With GGA-PBE, we obtain for PtPd2NiSi4 (space group Pm) (remark: doubtful: it includes the strain energy of another functional's geometry) a formation energy per atom of -0.52 eV per atom. With r2SCAN meta-GGA, we obtain for ZrTaGe2Si2 (space group C2) an average DOS within approximately ±0.2 eV of the Fermi level of 0.239 states/eV per atom. Calculations on Ce2NiSi3 (space group P-6m2) with GGA-PBEsol yield a formation energy per atom of -0.75 eV per atom. With GGA-PBE, we obtain for a free-standing 2D crystal of VHfS2Se2 (remark: doubtful) a unit-cell parameter a of 3.503 Å and a longest V–X distance (X = first-shell neighbor) of 2.567 Å. Calculations on Ge4SSe3 (space group Pm) (-2.4% biaxial strain in the (001) plane) with HSE06@PBE yield a computed E_gap of 0.76 eV. Measurements on GeS0.25Se0.75 (alloy, Pnma) find a band gap of 1.27 eV (nanostructure, diffuse reflectance). Calculations on LiAuTa2O6 (space group R3) with GGA-PBEsol (remark: doubtful) yield a harmonic average of the effective mass of holes over crystal directions of 1.471 m₀. Calculations on ZrTa3Nb4N8 (space group P3m1) (biaxially strained by -0.5% in the (0001) plane) with PET-MAD-S 1.6 (machine-learned potential) yield a strain energy per atom of 1.069 meV atom⁻¹ and an average in-plane normal stress (+ tensile, − compressive) of -3.225 GPa. Calculations on ordered BaZr0.5Ti0.5O3 (space group Fm-3m) (under uniaxial strain of -1.5% in the [111] direction) with GGA-PBE (remark: doubtful: the result may have an error that comes from the set-up or the analysis) yield a conduction-band effective mass of 0.62 m₀. Calculations on RuIrCu2Al5 (space group Pmm2) with GGA-PBEsol yield a magnetic moment per atom of 0.07 μB per atom. With MACE-MPA-0 (machine-learned potential), we obtain for VFe2Sn (space group Ama2) (remark: without LO-TO splitting) a highest optical phonon frequency at Γ of 226 1/cm. With GGA-PBE, we obtain for ordered Al0.5Ga0.5As (space group Cm) (Cm ordering, 50% unlike pairs) (remark: doubtful: it includes the strain energy of another functional's geometry) a configurational energy relative to the ordered Cm structure containing 44% unlike pairs of 0.191 meV atom⁻¹. Calculations on Sc3TaO7 (space group C2221) (biaxially strained by +0.8% in the (010) plane) with GGA-PBEsol yield a computed E_gap of 3.40 eV. Calculations on YAlN2 (space group I41/amd) with WC yield a harmonic average of the effective mass of holes over crystal directions of 0.425 m₀. With GGA-PBE, we obtain for NaMo3Se3 (space group P63/m) (-1.5% biaxial strain parallel to (11-20), zero out-of-plane strain) a strain energy per atom of 5.407 meV atom⁻¹ and an average in-plane normal stress (+ tensile, − compressive) of -2.513 GPa. Calculations on MgSnO3 (space group C2/m) with SevenNet-0 (machine-learned potential) yield a formation energy per atom of -2.06 eV per atom. Calculations on NiCu3 (space group R-3m) (biaxially strained by -0.5% in the (0001) plane) with MEAM (force field) yield a strain energy per atom of 0.573 meV atom⁻¹ and an average in-plane normal stress (+ tensile, − compressive) of -1.619 GPa. With GGA-PBE, we obtain for CoPtTe2 (space group P-3m1) an average DOS within approximately ±0.2 eV of the Fermi level of 0.758 states/eV per atom and an average Fermi velocity of 4.047 10⁵ m/s. With LAK, we obtain for CaMg4Sc (space group P-6m2) an average DOS within approximately ±0.4 eV of the Fermi level of 0.760 states/eV per atom. Calculations on RhCoPt2 (space group C2/m) with GGA-PBEsol yield a formation energy per atom of 0.01 eV per atom. Calculations on SnSeN2S (space group I-4m2) (+1% uniaxial strain along [110]) with PET-MAD-S 1.6 (machine-learned potential) yield a volume of 15.6 A^3/atom. Calculations on V6CN5 (space group P2/m) (biaxially strained by +2% in the (001) plane) with GGA-PBEsol yield an average DOS within approximately ±0.4 eV of the Fermi level of 0.799 states/eV per atom, a strain energy per atom of 12.23 meV atom⁻¹ and an average in-plane normal stress (+ tensile, − compressive) of 10.92 GPa. Calculations on a free-standing 2D crystal of InGaSe3 (+1% in-plane uniaxial strain perpendicular to the shortest lattice vector) with DFT-LDA yield a computed Eg (direct) of 0.299 eV. With r2SCAN meta-GGA, we obtain for Li2IrGa (space group F-43m) (remark: without LO-TO splitting) a highest optical phonon frequency at Γ of 442 1/cm. Calculations on NiCuAl2 (space group P4mm) (same cell size and shape as PtCuAl2) with GGA-PBEsol yield an average DOS within approximately ±0.2 eV of the Fermi level of 0.459 states/eV per atom and an average Fermi velocity of 6.554 10⁵ m/s.